compound, symmetry, case, functional, result, observed
monoclinic Bi3SbTe6, Cm, "sheet, 3L", PBEsol+D3, electron effective mass 0.08 m_e, -
Pt (platinum), -, "(001) surface, 9.9 Å slab", DFT (r2SCAN), mean distance to the nearest neighbour 2.756 Å; distance between the film's outermost nuclei 7.752 Å; shortest distance between two atoms 2.750 Å, -
monoclinic Si2GeN4, P2_1/m, -, DFT-PBE, highest zone-centre vibration of the computed cell 992.6 cm⁻¹; energy of mixing from Si3N4 and Ge3N4 in the P63/m structure 8.675 meV/atom, -
orthorhombic BiSeI (bismuth selenoiodide), Pnma, "(010) surface, 8.4 Å slab", DFT-PBE, electron affinity 3.8 eV, "BiSeI (Pnma): electron affinity 4.1 eV (film, UPS ionisation energy minus the measured optical gap)"